MgMn4Ga3 [R-3m, No. 166] was studied in PET-OMat-S (machine-learned potential), where its ΔE_f equals -0.03 eV atom⁻¹.
Within PET-OMat-S+D3(BJ) (machine-learned potential), PbCdF4 [P4/mmm, No. 123] (at 15 GPa) is found to have a volume per atom of 13.5 Å³/atom.
Ti3VC2P2 [P-3m1, No. 164] (+3.6% uniaxial strain along [0001]) was studied in r²SCAN, where its ⟨ε_⊥⟩ equals -1.108 %.
Within HSE06, diiron silicide [P-3m1, No. 164] (+1.6% uniaxial strain along [0001], other dimensions held) is found to have a theoretical band gap of 0.00 eV.
Within CHGNet 0.3.0 (machine-learned potential), B8 aluminium arsenide (+2% biaxial strain in the (0001) plane, other dimensions held) is found to have a strain energy E_s of 5.671 meV atom⁻¹ and a mean biaxial stress (tension positive) of 2.162 GPa.
Nb2CoIr [Pmn21] was studied in PET-MAD-S 1.6 (machine-learned potential) (remark: doubtful: it relaxed to a cell whose proportions differ from the given one's by over 8%), where its volume per atom equals 15.6 Å³/atom.
Within PBEsol, chromium diantimonide [Pnn2, No. 34] (+2% uniaxial strain along [100], other dimensions held) is found to have a magnetic moment of 0.00 μB per atom. In experiments on unstrained CrSb2 (I4/mcm), the saturation moment per atom is 0.4 μB (saturation moment).
Hf3ZrO8 [P-42m, No. 111] was studied in HSE06 (remark: doubtful: it includes the strain energy of another functional's geometry), where its ΔE_f equals -3.58 eV atom⁻¹.
Within PBEsol, Pd5Ag [C2/m, No. 12] (+1% biaxial strain in the (001) plane) is found to have a volume per atom of 15.0 Å³/atom.
HfTi4S10 [P-3m1, No. 164] (+3% biaxial strain in the (0001) plane, other dimensions held) was studied in r2SCAN+D3(BJ), where its average nearest-neighbor distance equals 2.468 angstrom, its minimum first-shell coordination distance d_min of Hf equals 2.522 angstrom and its distance from Hf to its farthest first-shell neighbor equals 2.522 angstrom.
Pb2Nd2ZnW2O12 [R-3] was studied in LDA+U+SOC, where its magnetic moment equals 0.31 μB per atom.
tetradymite Bi2Te2S was studied in M06-SX, where its theoretical band gap equals 0.83 eV. In the lab, Bi2Te2S (R-3m) shows a band gap of 0.22 eV (polycrystal, from the Seebeck coefficient against temperature).
Hf2PtNiSi4 [Pm, No. 6] was studied in PBEsol, where its theoretical band gap equals 0.00 eV.
Within r2SCAN+rVV10, PbInN [P4/nmm, No. 129] is found to have a theoretical band gap of 0.00 eV.
MgTiAg4 [Cmmm] was studied in r²SCAN, where its electronic density of states near the Fermi level (within about 0.2 eV) equals 0.443 states/eV per atom.
Within r2SCAN+D3(BJ), laitakarite (Bi4Se3) is found to have a volume per atom of 30.6 Å³/atom. As measured, it has a volume of 30.08 Å³/atom (diffraction).
β-chromium heminitride (-1.6% uniaxial strain along [0001]) was studied in LDA, where its theoretical band gap equals 0.00 eV. Measurements on unstrained Cr2N (P-31m) find a band gap of 0 eV (metallic, no gap).
Within MACE-MPA-0 (machine-learned potential), Zr5Zn [P4/mmm] is found to have a G_Hill of 25.44 GPa, a Hill-averaged Young's modulus of 69.82 GPa, an elastic stiffness constant C11 of 128.2 GPa, an elastic stiffness constant C12 of 55.53 GPa, an elastic stiffness constant C13 of 88.14 GPa and an elastic stiffness constant C33 of 100.5 GPa.
Within HSE06, Pb4CdS5 [Immm] (on the lattice of Pb4CdSe5) is found to have a theoretical band gap of 1.37 eV.
Within rVV10, fcc Ar [Fm-3m] (at 2 GPa) (remark: doubtful) is found to have a direction-averaged hole mass m_h (harmonic mean) of 1.677 m_e.
Within PBEsol, CaTiSeO6 [P312, No. 149] (on the lattice of CaGeSeO6) is found to have an elastic stiffness constant C33 of 144.8 GPa, an elastic stiffness constant C44 of 47.68 GPa, a VRH Poisson's ratio of 0.322, a longitudinal wave speed c_L in a polycrystal of 6.970 km/s, a transverse wave speed c_T in a polycrystalline solid of 3.571 km/s and a Θ_D (elastic) of 525.0 K.
Within MACE-MPA-0 (machine-learned potential), Ta3B4 [Immm] (-1.2% biaxial strain in the (001) plane) is found to have a volume per atom of 10.3 Å³/atom. Experiment gives unstrained Ta3B4 (Immm) a volume of 10.30 Å³/atom (diffraction).
Within PBEsol, BaCaBiBr [R-3m, No. 166] is found to have a bulk modulus of 29 GPa.
Within PBEsol, YLu2NbO7 [Cmcm, No. 63] (on the lattice of LaLu2NbO7) is found to have a theoretical minimum direct energy gap of 2.829 eV.
Within LDA, rock-salt stannous sulfide [Fm-3m, No. 225] is found to have a ΔE_f of -0.53 eV atom⁻¹. Experimentally, SnS (Pnma) has a formation enthalpy of -105 kJ/mol.
Within r²SCAN, Li2SnTe3 [Cc, No. 9] is found to have an electron band mass of 0.59 m_e.
Within HSE06, BaLaTi2O6 [P4/mmm] (at 20 GPa) is found to have an electronic density of states near the Fermi level (within about 0.2 eV) of 0.147 states/eV per atom.
MnCo2Ga3 [P4/mmm, No. 123] was studied in PBEsol, where its elastic stiffness constant C13 equals 153.6 GPa, its elastic stiffness constant C33 equals 190.7 GPa, its elastic stiffness constant C44 equals 120.1 GPa, its largest atomic spin magnetic moment equals 2.348 μB, its VRH Poisson's ratio equals 0.305 and its longitudinal wave speed c_L in a polycrystal equals 5.616 km/s.
Within LDA+U, Cu2GaScO4 [P-3m1, No. 164] is found to have a direction-averaged hole mass m_h (harmonic mean) of 2.421 m_e.
Y2Pt2In [P4/mbm, No. 127] (+3% biaxial strain in the (001) plane, other dimensions held) was studied in PBEsol, where its theoretical band gap equals 0.00 eV.
Within rev-vdW-DF2, InGaSTe [P3m1, No. 156] is found to have a volume per atom of 28.7 Å³/atom.
Within r²SCAN, Li2ZnGeS4 [Aem2, No. 39] (remark: doubtful: it includes the strain energy of another functional's geometry) is found to have a relative energy vs. I-4 ordering of 9.810 meV atom⁻¹.